Na2LiF3 [P-3m1] by PET-MAD-S 1.6+D3(BJ) (machine-learned potential) => volume 10.5 Å³ per atom
CoNiSi4 [P4/nmm] by GGA-PBE => volume 13.0 Å³ per atom
Nb2O3Se [P3m1] by PBE+D3(BJ) => volume 14.2 Å³ per atom
face-centered cubic Al by GGA-PBE => volume 16.5 Å³ per atom [measured: volume = 16.41 Å³/atom (diffraction)]
NiCu5 [Cmmm] by GGA-PBEsol => volume 11.1 Å³ per atom
InCu3O2 [R-3m] by GGA-PBE => volume 16.6 Å³ per atom
YTaMoW3 [R3m] by GGA-PBEsol => volume 18.1 Å³ per atom
Pd [Fm-3m] by EAM (force field) => volume 14.7 Å³ per atom [measured: volume = 14.71 Å³/atom (diffraction)]
luzonite-type InGa3P4 [P-43m] by GGA-PBEsol => volume 21.3 Å³ per atom
hexagonal ZnS by PET-MAD-S 1.6+D3(BJ) (machine-learned potential) => volume 19.3 Å³ per atom [measured: volume = 19.81 Å³/atom (diffraction)]
Co2IrNiSi4 [Pm] by PET-OMat-S (machine-learned potential) => volume 12.5 Å³ per atom
La2Ni4SiGe3 [Amm2] by PET-OMat-S (machine-learned potential) => volume 17.2 Å³ per atom
ZrGeO4 [P21/c] by GGA-PBE => volume 10.5 Å³ per atom [measured: ZrGeO4 (I41/a): volume = 10.41 Å³/atom (diffraction)]
RuO2 [Pa-3] by GGA-PBEsol => volume 9.3 Å³ per atom [measured: RuO2 (P42/mnm): volume = 10.46 Å³/atom (diffraction)]
NiZnAs2Te2 [Pmn21] by GGA-PBEsol => volume 24.4 Å³ per atom
TiInO3 [R3c] by GGA-PBEsol => volume 11.4 Å³ per atom